Computed values

We ran PBEsol on zinc blende ZnO with Sr on 8.33% of the cation sites (stress-free, one quasi-random Zn44Sr4O48 cell) (remark: not checked against measurements) and found that its lattice constant a is 4.615 Å. We ran LDA on indium-doped Ga0.75Sc0.25N, hexagonal BN-like polymorph with planarity enforced, 16.7% cation-site doping (stress-free, one quasi-random Ga28Sc12In8N48 cell) (remark: not checked against measurements) and found that its lattice constant a is 3.453 Å and its lattice constant c is 4.588 Å. We ran PBEsol on the anatase polymorph of TiO2 with 1 Ba and 2 Ta incorporated substitutionally at Ti sites for every 16 formula units (lowest arrangement found, stress-free, space group P1, the ideal anatase cell's axes a ≤ b) (remark: not checked against measurements) and found that its lattice constant a is 3.787 Å, its lattice constant b is 3.798 Å, its lattice constant c is 10.238 Å, its volume per formula unit is 36.81 Å³ and its largest deviation of a cell angle from 90° is 0.9 degrees. We ran LDA on perovskite BaTiO3 ((001) film clamped to the lattice of SrVO3, space group P4mm, pseudocubic axes a ≤ b) (remark: not checked against measurements) and found that its lattice constant a is 3.776 Å, its lattice constant b is 3.776 Å, its lattice constant c is 4.264 Å, its volume per formula unit is 60.81 Å³ and its mean bond angle at the anions that join octahedra is 169.6 degrees. When hexagonal LaZnGa (space group P6_3/mmc, No. 194) is calculated with r2SCAN, the lattice constant a is 4.488 Å and the lattice constant c is 8.075 Å. When vacancy-compensated La-doped Pca2₁ Hf0.5Zr0.5O2, La on 6.25% of cation sites and vacancies on 1.56% of O sites ((111) film at +1% biaxial strain, one quasi-random Hf15Zr15La2O63 cell) is calculated with r2SCAN (remark: not checked against measurements), the lattice constant a is 5.318 Å, the lattice constant b is 5.101 Å and the lattice constant c is 5.142 Å. When wurtzite-structure AlN with 33.3% of its cation sites occupied by Gd ((0001) film at -3% biaxial strain, one quasi-random Al32Gd16N48 cell) is calculated with r2SCAN (remark: not checked against measurements), the lattice constant a is 3.255 Å and the lattice constant c is 5.400 Å. We ran RPBE on AuCu3-type MgPd3 and found that its lattice constant a is 4.010 Å. When tetragonal ZrNi2Si2 (space group I4/mmm, No. 139) is calculated with r2SCAN, the lattice constant a is 3.749 Å and the lattice constant c is 9.6481 Å. Experimentally, ZrNi2Si2 (I4/mmm) has a = 3.75, c = 9.68 Å (diffraction). We ran r2SCAN on B33 ZrPd (axes a < c < b) (remark: the lattice has imaginary phonons at 295 K in one or more functionals) and found that its lattice constant a is 3.370 Å, its lattice constant b is 10.408 Å and its lattice constant c is 4.339 Å. We ran PBEsol on layered hexagonal (held flat) Ga0.75Sc0.25N with Lu on 16.7% of the cation sites (stress-free, one quasi-random Ga28Sc12Lu8N48 cell) (remark: not checked against measurements) and found that its lattice constant a is 3.514 Å and its lattice constant c is 4.587 Å. We ran r2SCAN on zincblende ZnO with 16.7% Be cation substitution (stress-free, one quasi-random Zn40Be8O48 cell) (remark: not checked against measurements) and found that its lattice constant a is 4.420 Å. When perovskite-type SrTiO3 in which barium replaces 3 of the strontium atoms in 4 formula units (lowest arrangement found, (110) film clamped to the lattice of SrRuO3, space group Pmm2, pseudocubic axes a ≤ b) is calculated with LDA (remark: not checked against measurements; for one orientation of the dopants), the lattice constant a is 3.915 Å, the lattice constant b is 3.915 Å, the lattice constant c is 3.864 Å, the volume per formula unit is 59.22 Å³, the mean bond angle at the anions that join octahedra is 175.4 degrees and the largest deviation of a cell angle from 90° is 1.5 degrees. We ran r2SCAN on wurtzite AlN with Si on 6.25% of the cation sites and compensating vacancies on 2.08% of the cation sites ((0001) film at +3% biaxial strain, one quasi-random Al44Si3N48 cell) (remark: not checked against measurements) and found that its lattice constant a is 3.191 Å and its lattice constant c is 4.884 Å. We ran LDA on gadolinium-doped GaN, hexagonal BN-like polymorph with planarity enforced, 16.7% cation-site doping (clamped to the wurtzite phase's (0001) plane at -1% biaxial strain, one quasi-random Ga40Gd8N48 cell) (remark: not checked against measurements) and found that its lattice constant a is 3.230 Å and its lattice constant c is 5.334 Å. When delta-Pd2Al3 (space group P-3m1, No. 164) is calculated with PBEsol, the lattice constant a is 4.206 Å and the lattice constant c is 5.1489 Å. As measured, Pd2Al3 (P-3m1) has a = 4.227, c = 5.167 Å (δ).